crystal  space group  system  method  remark  computed E_gap [eV]  expt.
(100)-oriented orthorhombic ordered Ga0.8Al0.2As surface  Imm2  4.0 Å slab  HSE06@PBE  doubtful: the k-points may have missed a band edge, or a crossing of bands  2.26  Ga0.8Al0.2As (alloy, F-43m): band gap = 1.7 eV (film, host layers of quantum well solar cell)
beta-gallium monoselenide  -  sheet, layer number N = 1  HSE06@PBE  -  2.85  GaSe (P63/mmc): band gap = 3.5 eV (film, doped, 1 layer, 77 K, scanning tunnelling spectroscopy)